Formula & Symmetry & Case & Functional & Remark & Result & measured \\
\hline
CGaTi$_6$ & R$\bar{3}$, #148 & - & DFT-r2SCAN & - & lattice constant a 7.806 Å; c 7.068 Å; crystallographic density D$_x$ 4.928 g/cm^3; mean NN distance 2.172 Å; minimum distance between any two atoms 2.075 Å & - \\
CuMnSe$_2$Tl & I$\bar{4}$m2, #119 & substitutional aluminum impurity at the manganese site, 1 in 5 & DFT-r2SCAN & not the ground state & lattice constant a 4.041 Å; c 14.06 Å; doped-site bond distance d$_{avg}$, averaged over the 8 nearest neighbours 2.679 Å; lattice volume change on a per-atom basis -0.877 % & - \\
BeSb$_2$ & C2/c, #15 & substitutional selenium impurity at the antimony site (site 2 of 5), 1 in 32 & DFT-r2SCAN & - & lattice constant a 11.90 Å; unit-cell edge length b 11.89 Å; c 9.325 Å; doped-site bond distance d$_{avg}$, averaged over the 2 nearest neighbours 2.310 Å; lattice volume change on a per-atom basis -0.638 % & - \\
CuPtSc & I4mm, #107 & - & DFT-r2SCAN & - & lattice constant a 3.390 Å; c 8.354 Å; crystallographic density D$_x$ 10.50 g/cm^3; mean NN distance 2.733 Å; minimum distance between any two atoms 2.725 Å & - \\
BiK$_3$O$_4$ & P$\bar{1}$, #2 & - & DFT-PBEsol & - & lattice constant a 6.433 Å; unit-cell edge length b 6.580 Å; c 7.687 Å; crystallographic density D$_x$ 4.298 g/cm^3; mean NN distance 2.280 Å; minimum distance between any two atoms 2.020 Å & a = 6.432, b = 6.573, c = 7.624 Å (single crystal, single-crystal X-ray diffraction, on the paper's own axes) \\
AlBP$_2$ & Pmn2$_1$, #31 & substitutional gallium impurity at the aluminum site, 1 in 8 & DFT-r2SCAN & - & lattice constant a 3.474 Å; unit-cell edge length b 6.313 Å; c 5.743 Å; doped-site bond distance d$_{avg}$, averaged over the 4 nearest neighbours 2.315 Å; lattice volume change on a per-atom basis -0.092 % & - \\
Ge$_6$Mn$_6$Sc & P6/mmm, #191 & substitutional silicon impurity at the germanium site (site 3 of 3), 1 in 18 & DFT-r2SCAN & - & lattice constant a 5.096 Å; c 8.115 Å; doped-site bond distance d$_{avg}$, averaged over the 8 nearest neighbours 2.630 Å; lattice volume change on a per-atom basis -0.402 % & - \\
Fe$_5$Ge$_3$Mn & P$\bar{3}$1m, #162 & substitutional molybdenum impurity at the manganese site (8-fold site), 1 in 4 & DFT-PBEsol & - & lattice constant a 6.947 Å; c 4.944 Å; doped-site bond distance d$_{avg}$, averaged over the 8 nearest neighbours 2.556 Å; lattice volume change on a per-atom basis 1.922 % & - \\
As$_3$B$_6$PSb$_2$ & P3m1, #156 & substitutional selenium impurity at the arsenic site (site 1 of 3), 1 in 12 & DFT-r2SCAN & - & lattice constant a 3.482 Å; c 16.95 Å; doped-site bond distance d$_{avg}$, averaged over the 4 nearest neighbours 2.178 Å; lattice volume change on a per-atom basis 0.206 % & - \\
Ag$_3$Au$_3$Mg$_2$ & Immm, #71 & substitutional nickel impurity at the gold site (14-fold site), 1 in 12 & DFT-r2SCAN & - & lattice constant a 4.797 Å; unit-cell edge length b 4.803 Å; c 12.02 Å; doped-site bond distance d$_{avg}$, averaged over the 14 nearest neighbours 2.966 Å; lattice volume change on a per-atom basis -1.172 % & - \\
O$_6$V$_2$Zn & Amm2, #38 & - & DFT-r2SCAN & - & lattice constant a 5.144 Å; unit-cell edge length b 5.378 Å; c 9.646 Å & - \\
SbSn$_3$Y$_2$ & I4$_1$/amd, #141 & substitutional germanium impurity at the tin site (12-fold site), 1 in 12 & DFT-r2SCAN & - & lattice constant a 4.317 Å; c 33.97 Å; doped-site bond distance d$_{avg}$, averaged over the 12 nearest neighbours 3.403 Å; lattice volume change on a per-atom basis -1.196 % & - \\
NaSnF2Br & P21/m & - & DFT-PBEsol & - & lattice constant a 6.570 Å; unit-cell edge length b 4.032 Å; c 7.885 Å; crystallographic density D$_x$ 4.223 g/cm^3; mean NN distance 2.363 Å; angle between the a and c axes of the conventional cell 102.2 degrees & - \\
δ-Cr & - & substitutional vanadium (14-fold site), 1 in 32 & DFT-r2SCAN & - & lattice constant a 4.515 Å; doped-site bond distance d$_{avg}$, averaged over the 14 nearest neighbours 2.635 Å; lattice volume change on a per-atom basis 0.433 % & - \\
F$_6$Fr$_2$RhTl & Fm$\bar{3}$m, #225 & - & DFT-HSE06 & - & lattice constant a 9.400 Å; crystallographic density D$_x$ 6.937 g/cm^3; mean NN distance 2.331 Å; minimum distance between any two atoms 1.987 Å & - \\
Cu3Au-type MnNi$_3$ & - & substitutional tungsten impurity at the manganese site, 1 in 8 & DFT-PBEsol & - & lattice constant a 3.517 Å; doped-site bond distance d$_{avg}$, averaged over the 12 nearest neighbours 2.491 Å; lattice volume change on a per-atom basis 1.122 % & - \\
Ga$_7$InPSb$_7$ & Cm, #8 & substitutional aluminum impurity at the gallium site (site 6 of 7), 1 in 14 & DFT-r2SCAN & - & lattice constant a 28.24 Å; unit-cell edge length b 4.321 Å; c 7.482 Å; doped-site bond distance d$_{avg}$, averaged over the 4 nearest neighbours 2.659 Å; lattice volume change on a per-atom basis 0.158 % & - \\
Cu2ZnGeTe4 & I-4 & Na substituting for Ge, 1 in 4 & DFT-r2SCAN & - & lattice constant a 6.028 Å; c 12.15 Å; doped-site bond distance d$_{avg}$, averaged over the 4 nearest neighbours 2.909 Å; lattice volume change on a per-atom basis 1.424 % & - \\
B$_4$Mo$_2$Ti$_3$W & Amm2, #38 & - & DFT-r2SCAN & - & lattice constant a 3.158 Å; unit-cell edge length b 8.447 Å; c 8.468 Å & - \\
CdMg$_2$O$_4$Zn & Pm, #6 & - & DFT-r2SCAN & - & lattice constant a 5.794 Å; unit-cell edge length b 3.326 Å; c 10.69 Å & - \\
N$_2$RbV & Fd$\bar{3}$m, #227 & substitutional niobium impurity at the vanadium site, 6.25% Nb & DFT-HSE06 & - & lattice constant a 8.243 Å; doped-site bond distance d$_{avg}$, averaged over the 4 nearest neighbours 1.893 Å; lattice volume change on a per-atom basis 1.451 % & - \\
InGa3Al2As6 & P1 & Si substituting for As (site 6 of 6), 1 in 12 & DFT-r2SCAN & - & lattice constant a 4.049 Å; unit-cell edge length b 7.041 Å; c 10.77 Å; doped-site bond distance d$_{avg}$, averaged over the 4 nearest neighbours 2.423 Å; lattice volume change on a per-atom basis 0.094 % & - \\
1T-HfTe$_2$ & P$\bar{3}$m1, #164 & - & r²SCAN+rVV10 & - & lattice constant a 3.972 Å; c 6.765 Å & a = 3.949, c = 6.651 Å (octahedral coordination) \\
Sc$_2$Se$_3$ & R$\bar{3}$, #148 & - & DFT-r2SCAN & - & lattice constant a 6.689 Å; c 19.10 Å & - \\